HSE06 hybrid DFT run on GaRhSr2 (space group R3m) (remark: doubtful) finished: mean Fermi velocity = 5.075 10⁵ m/s
r2SCAN+rVV10 run on B19 AuTi martensite, (001) in-plane biaxial strain of +1.5%, no out-of-plane cell relaxation finished: mean Fermi velocity = 3.638 10⁵ m/s, spin polarisation near the Fermi level = 9.34 %, largest spin moment on one atom = 1.009 μB, energy relative to the unstrained cell = 7.621 meV/atom, mean in-plane stress, positive in tension = 4.604 GPa; vs expt.: AuTi (Pmma): ordered moment = 0.15 μB (for Ti, at 2 K, by neutron diffraction, on a polycrystal)
DFT (PBEsol) run on BaPtSb2 (space group P2/m), on the lattice of BaPtAs2 (remark: doubtful: two programs disagree under PBEsol) finished: mean Fermi velocity = 6.585 10⁵ m/s, Drude plasma energy (mean over directions) = 3.613 eV, resistivity times mean free path, ρλ (mean over directions) = 31.59 10⁻¹⁶ Ω m²
r2SCAN meta-GGA run on Al3Ir (space group P-3m1) (remark: doubtful) finished: mean Fermi velocity = 5.731 10⁵ m/s
DFT-LDA run on RuY2Zn (space group P4/mmm) (remark: doubtful) finished: mean Fermi velocity = 4.708 10⁵ m/s
HSE12s run on GaMgPd2 (space group P4/mmm) (remark: doubtful) finished: mean Fermi velocity = 9.097 10⁵ m/s
DFT (PBEsol) run on CdMg3 (space group Pm-3m) (remark: doubtful) finished: mean Fermi velocity = 10.39 10⁵ m/s
rev-vdW-DF2 run on InLi2 (space group I4/mmm), using the Mg2In cell parameters (remark: doubtful) finished: mean Fermi velocity = 8.959 10⁵ m/s
BLYP+SOC run on LaPt2Sn (space group R-3m) (remark: doubtful) finished: mean Fermi velocity = 5.995 10⁵ m/s
DFT (PBEsol) run on ScLaYAg (space group P4mm) (remark: doubtful) finished: mean Fermi velocity = 2.546 10⁵ m/s
r2SCAN meta-GGA run on CaGe (space group Cmcm) (remark: doubtful) finished: mean Fermi velocity = 3.963 10⁵ m/s
SCAN+rVV10 run on α-Ta2C (space group P-3m1), +1.6% biaxial strain in the (11-20) plane (remark: doubtful) finished: mean Fermi velocity = 4.252 10⁵ m/s